Computed values

Ag [Fm-3m], [001] axis strained uniaxially by +1% | PBE | volume: 17.8 Å³ per atom; vs expt.: unstrained Ag (Fm-3m): volume = 17.05 Å³/atom (293 K, diffraction)
CoNbRu2 [P4/mmm] | PBE | bulk modulus K: 257 GPa
HfMoN3Ti [P3m1] | r2SCAN | density of states within about 0.2 eV of the Fermi energy: 0.459 states/eV per atom
ThRu2Ge2 [I4/mmm], +1.6% uniaxial strain along [110], other dimensions held | PBEsol | lowest optical phonon frequency at Γ (imaginary shown as negative): 85.94 cm^-1
Bi2FeO6Sc [R3], [0001] axis strained uniaxially by -1.2% | PBEsol+U | maximum spin magnetic moment on a single atom: 4.180 μB
ScPbPBr2 [P-6m2] | rVV10 (remark: doubtful) | electron effective mass m*: 0.32 m_e
ordered Mg0.5Zn0.5O [P-6m2] | PBEsol | volume: 11.2 Å³ per atom
NbO8V2W [P2/m], [100] axis strained uniaxially by +1% | PBE | density of states within about 0.4 eV of the Fermi energy: 0.495 states/eV per atom | spin polarization near the Fermi level: 68.84 % | maximum spin magnetic moment on a single atom: 1.642 μB | elastic strain energy: 0.478 meV per atom | stress along the uniaxial loading direction (positive for tension): 1.544 GPa
Ge2Sb2Te5 [Cm], [010] axis strained uniaxially by -2.4% | PBEsol (remark: doubtful: the gap is so narrow that the bands may be crossed or inverted) | computed E_gap: 0.05 eV; vs expt.: unstrained Ge2Sb2Te5 (alloy, P-3m1): optical gap = 0.5 eV (optical absorption edge)
ordered Ga0.5Al0.5N [Pmn2_1] | PBE | Voigt–Reuss–Hill shear modulus: 110.6 GPa | aggregate Young's modulus Y (VRH): 276.1 GPa | ν_VRH: 0.248 | empirically estimated Vickers hardness: 16.70 GPa | vL (polycrystal): 8.450 km/s
BiHf2KO6 [Fm-3m] | PBE | ΔHf: -2.47 eV per atom
ScTaO4 [Cmmm] | r2SCAN (remark: doubtful) | electron effective mass m*: 0.86 m_e
Si2CGe [P-4m2] | PBEsol+SOC (remark: doubtful: it includes the strain energy of another functional's geometry) | ΔHf: 0.28 eV per atom
BaSrPb2O6 [Imm2] | HSE06@PBE | computed E_gap: 0.80 eV
LaAl2Ge2 [P-3m1] | PBE | density of states within about 0.2 eV of the Fermi energy: 0.367 states/eV per atom
AsMg2PSr [P4mm] | PBEsol | direction-averaged hole mass mh (harmonic mean): 0.577 m_e